Computed values

## CsSeS (space group P1̄)
r²SCAN+rVV10 results
V/N: 35 A^3/atom

## SrCa₃Ni₁₃ (space group R3m)
r2SCAN results
V/N: 15 A^3/atom

## Mg2RhH6 (space group Fm-3m)
r2SCAN results
V/N: 8 A^3/atom

## CsPd14AgBS2 (space group P1)
r2SCAN results
V/N: 18 A^3/atom

## Zr₄W₃Re₅ (space group Pm)
r2SCAN results
V/N: 18 A^3/atom

## Zn₆ScTi₂O₄N₅ (space group Cmc2₁)
HSE06 results
V/N: 12 A^3/atom

## ZrMoSe (space group P4/nmm)
r2SCAN results
V/N: 20 A^3/atom

## MnInO₄F₂ (space group Cmme)
r²SCAN+rVV10 results
V/N: 21 A^3/atom

## NaV2O5 (space group C2/m)
r2SCAN results
V/N: 13 A^3/atom
measured: NaV2O5 (Pmmn): volume 12.25 Å³/atom (295 K, diffraction)

## Hf₂OsSi₂ (space group P4/mbm)
r2SCAN results
V/N: 16 A^3/atom

## Mg₄B₆O₁₃ (space group I4̄3m)
r2SCAN results
V/N: 9 A^3/atom

## In4Te3 (space group Pnnm)
r²SCAN+rVV10 results
V/N: 32 A^3/atom
measured: volume 31.62 Å³/atom (diffraction)

## AlGeTe (space group R3̄m)
r²SCAN+D4 results
V/N: 28 A^3/atom

## KPd₂GaSe₄ (space group P4/nmm)
HSE06 results
V/N: 24 A^3/atom

## Ca7Al4Ge6 (space group Cmmm)
r2SCAN results
V/N: 24 A^3/atom

## Ba₃Cu₂ScInO₅Te₂ (space group C2/m)
HSE06 results
V/N: 19 A^3/atom

## Rb₂Nb₄₀Sb₁₁Te₄I₂ (space group Imm2)
r²SCAN+rVV10 results
V/N: 22 A^3/atom

## Cu₂₃O₁₂ (space group P222)
r²SCAN+U+rVV10 results
V/N: 13 A^3/atom

## Rb₃LiHf₁₁Te₂₄ (space group P1̄)
r²SCAN+rVV10 results
V/N: 34 A^3/atom

## Li₂CdSiO₄ (space group I4̄2m)
r2SCAN results
V/N: 11 A^3/atom
measured: Li2CdSiO4 (Pnma): volume 11.11 Å³/atom (diffraction)

## ScB3C3 (space group P-62m)
r2SCAN results
V/N: 10 A^3/atom

## Ti₂Nb₄N₃Cl₅F (space group P1̄)
r²SCAN+D4 results
V/N: 16 A^3/atom

## GdY₁₇Ga₆O₃₆ (space group Cm)
r2SCAN results
V/N: 13 A^3/atom

## Ba₂LaZr₃AsO₈ (space group P4/nmm)
r2SCAN results
V/N: 16 A^3/atom

## Mg3Mo4N8 (space group P63/mmc)
r2SCAN results
V/N: 10 A^3/atom

## MgIn₆Ti(BO₃)₈ (space group R3̄)
r2SCAN results
V/N: 10 A^3/atom

## Rh3Hg2P (space group P4132)
PBEsol results
V/N: 15 A^3/atom

## CsPt₃In₄ (space group P4/mmm)
r2SCAN results
V/N: 26 A^3/atom

## CsBaSr₂Ge₄ (space group Pmmn)
r2SCAN results
V/N: 33 A^3/atom

## NiAs-type PtSn
r2SCAN results
V/N: 20 A^3/atom
measured: volume 19.91 Å³/atom (diffraction)

## In₂SnO₅ (space group Pnma)
HSE06 results
V/N: 12 A^3/atom

## Sb₂O₃ (space group R3̄c)
r2SCAN results
V/N: 16 A^3/atom
measured: Sb2O3 (Fd-3m): volume 17.17 Å³/atom (diffraction)